Computed values

According to r2SCAN+rVV10, the (010) surface of Cs2PdAu2 (space group Cmce) has an electron work function of 1.67 eV.
According to r²SCAN, a (102) slab of tetragonal Cu2BeGeSe4 (space group I-42m) has an electron work function of 5.41 eV.
According to r²SCAN, the (100) surface of La2Tm3Ru2 (space group P-1) has an electron work function of 2.64 eV.
At the r2SCAN+rVV10 level, the (210) surface of Rh4AgIn5 (space group P4/m) shows an electron work function of 4.38 eV.
At the GGA-PBEsol level, a (01-15) slab of rhombohedral LaPdPt2 (space group R-3m) shows an electron work function of 3.77 eV.
At the r²SCAN level, a (010) slab of monoclinic CoGeAs (space group P2_1/c) shows an electron work function of 4.54 eV.
According to r²SCAN, the (101) surface of Hf3NiPt2 (space group Pnma) (no spin) has an electron work function of 3.96 eV.
According to r2SCAN+rVV10, a (110) slab of orthorhombic La2Rh4Pb3 (space group Cmce) has an electron work function of 3.70 eV.
At the r²SCAN level, a (116) slab of tetragonal titanium disilicide (space group I4_1/amd) shows an electron work function of 4.48 eV. In experiments on TiSi2 (Fddd), the work function is 4.53 eV (photoemission in ultrahigh vacuum).
At the r²SCAN level, a (001) slab of orthorhombic TiCoCu2 (space group Pmmn) shows an electron work function of 4.66 eV.
At the r²SCAN level, a (111) slab of tetragonal Zr2NbSi2 (space group P4/mbm) shows an electron work function of 4.11 eV.
According to r²SCAN, a (01-15) slab of rhombohedral Nb5WOs2 (space group R-3m) has an electron work function of 4.13 eV.